First-principles data

CaSi₂Ge₂ (P-3m1, trigonal) by MACE-MPA-0 (machine-learned potential) => bulk modulus 56 GPa
AgSn₃ (I4/mmm, tetragonal) by PBEsol => density 8.063 g/cm³, mean distance to the nearest neighbour 3.188 Å, lattice constant a 4.721 Å, lattice constant c 8.573 Å, mean distance from the Sn site to its 12 nearest neighbours 3.239 Å
rock-salt CaO (Fm-3m) by PBE (remark: without LO-TO splitting) => top optical phonon 257 cm⁻¹ [measured: highest zone-centre phonon = 295 cm⁻¹ (infrared dielectric response)]
Mo₂ZrTiN₄ (P4mm, tetragonal) by r²SCAN+SOC (remark: doubtful: it includes the strain energy of another functional's geometry) => energy of formation -1.04 eV per atom